Computed values

* monoclinic ZnGeN₂ (P2₁/c, No. 14), (001) biaxial strain, ε = +0.75%: LDA theoretical E_g (direct) 1.746 eV; vs experiment: unstrained ZnGeN2 (Pna21): band gap 3.2 eV (powder, diffuse reflectance at room temperature)
* monoclinic In₂Al₂P₃Sb (Pm, No. 6): PBEsol (remark: doubtful: the gap is so narrow that the bands may be crossed or inverted) theoretical E_g (direct) 0.032 eV
* tetragonal K₂SnBr₆, +1% [100] uniaxial strain: HSE06@PBE theoretical E_g (direct) 2.565 eV
* cubic LaAlO3 (Pm-3m), -0.75% biaxial strain in the (001) plane: GW (G0W0@PBE) theoretical E_g (direct) 4.866 eV; vs experiment: unstrained LaAlO3 (perovskite, R-3c): band gap 5.6 eV
* 6H-SiC: rVV10 theoretical E_g (direct) 3.302 eV; vs experiment: SiC (3C, F-43m): smallest direct gap 6.0 eV (298 K)
* monoclinic Li₄H₃O₃Cl (P2₁/m, No. 11): HSE06@PBE theoretical E_g (direct) 6.406 eV
* tetragonal Zn₂SSe (P4̄m2, No. 115), ε_biax = +3% in the (100) plane, all other strains zero: PBE0@PBE theoretical E_g (direct) 3.095 eV
* CdCl2, sheet, +1% biaxial strain in its plane: PBEsol theoretical E_g (direct) 3.971 eV
* monoclinic SnSiO₄ (P2, No. 3), under an applied pressure of 4.5 GPa: HSE06@PBE theoretical E_g (direct) 4.016 eV
* tetragonal Al₄As₃PO₁₆ (I4̄, No. 82), +3% [001] uniaxial strain: PBE theoretical E_g (direct) 4.284 eV
* rhombohedral In₄AlP₅ (R3m, No. 160), (0001) biaxial strain, ε = -2%: PBE theoretical E_g (direct) 0.798 eV; vs experiment: Al0.2In0.8P (P63mc): band gap 1.8 eV (nanostructure, 300 K, broad cathodoluminescence peak assigned to the shell)
* hexagonal MoSeTe (P6̄m2, No. 187): HSE06@PBE theoretical E_g (direct) 0.799 eV
* cubic CsPbBr3 (Pm-3m): LDA theoretical E_g (direct) 1.159 eV
* cubic BaSrTi₂O₆ (Fm3̄m, No. 225): HSE06 theoretical E_g (direct) 3.315 eV; vs experiment: BaSrTi2O6 (alloy, Pm-3m): smallest direct gap 3.96 eV (film, optical transmittance)
* Nb2O5 (P21/m), +1.2% uniaxial strain along [100]: HSE06@PBE theoretical E_g (direct) 4.771 eV; vs experiment: unstrained Nb2O5 (orthorhombic, Pbam): band gap 3.5 eV
* hexagonal Ba₃SrTa₂O₉ (P6₃/mmc, No. 194): HSE06@PBE theoretical E_g (direct) 5.679 eV
* In2SeS, sheet: HSE06@PBE theoretical E_g (direct) 2.641 eV
* orthorhombic Al₄PAs₃ (Amm2, No. 38): PBEsol theoretical E_g (direct) 1.291 eV
* monoclinic Ge₂Bi₂Te₅ (Cm, No. 8), uniaxial strain ∥ [100]: +2.25%, transverse dimensions constant: r2SCAN theoretical E_g (direct) 0.499 eV
* Ba2ScNbO6 (P4/mmm), +3% uniaxial strain along [110], other dimensions held: PBEsol theoretical E_g (direct) 0.597 eV
* hexagonal CdTe (P6₂22, No. 180): HSE06@PBE theoretical E_g (direct) 0.899 eV; vs experiment: CdTe (F-43m): band gap 1.49 eV (300 K)
* hexagonal KAs₄O₆I (P6/mmm, No. 191), ε_biax = +1.5% in the (0001) plane, all other strains zero: PBEsol theoretical E_g (direct) 2.604 eV
* tetragonal CsLiZnF₄ (P4/mmm, No. 123): r2SCAN theoretical E_g (direct) 5.683 eV
* rhombohedral Na₂TaNbO₆ (R3, No. 146), (0001) biaxial strain, ε = +1.5%: HSE06@PBE theoretical E_g (direct) 4.522 eV